formula & space group & case & expt. & method & calculated smallest direct gap [eV] \\
\hline
SnAg$_{2}$MgS$_{4}$ & I-42m & - & - & DFT (PBEsol) & 0.421 \\
orthorhombic MgSiN2 & Pna21 & +0.8% biaxial strain in the (001) plane & MgSiN2 (Pna21): smallest direct gap = 6.35 eV (film, optical transmittance) & DFT (PBEsol) & 4.355 \\